Calculated properties

With BEEF-vdW, we obtain for Cu₃BS₄ [I4̄2m] (compare: mixture) a BEEF-vdW formation energy of -0.297 eV/atom, a formation energy uncertainty from the BEEF-vdW ensemble of 0.096 eV/atom, an ensemble spread of the energy of decomposition into competing phases of 4 meV per atom and a fraction of ensemble samples in which its formation from the competing phases is energetically favourable of 100 %.
With BEEF-vdW, we obtain for Sc₂C (discandium carbide) [P3̄m1] (compare: elements) a BEEF-vdW formation energy of -0.430 eV/atom and a formation energy uncertainty from the BEEF-vdW ensemble of 0.159 eV/atom.
With BEEF-vdW, we obtain for AlSiCN [P3m1] (compare: mixture) a BEEF-vdW formation energy of -0.758 eV/atom, a formation energy uncertainty from the BEEF-vdW ensemble of 0.190 eV/atom, an ensemble spread of the energy of decomposition into competing phases of 6 meV per atom and a fraction of ensemble samples in which its formation from the competing phases is energetically favourable of 0.00 %.
Calculations on NiTeO₃ (nickel tellurite) [Pnma] (compare: mixture) with BEEF-vdW yield a BEEF-vdW formation energy of -0.870 eV/atom, a formation energy uncertainty from the BEEF-vdW ensemble of 0.192 eV/atom, an ensemble spread of the energy of decomposition into competing phases of 42 meV per atom and a fraction of ensemble samples in which its formation from the competing phases is energetically favourable of 23 %.
With BEEF-vdW, we obtain for Na₂Ti₃O₇ (sodium trititanate) [P2₁/m] (compare: mixture) a BEEF-vdW formation energy of -2.791 eV/atom, a formation energy uncertainty from the BEEF-vdW ensemble of 0.256 eV/atom, an ensemble spread of the energy of decomposition into competing phases of 15 meV per atom and a fraction of ensemble samples in which its formation from the competing phases is energetically favourable of 66 %. In the lab, Na2Ti3O7 (P21/m) shows a formation enthalpy of -3482 kJ/mol (298 K, Kubaschewski's thermochemical tables).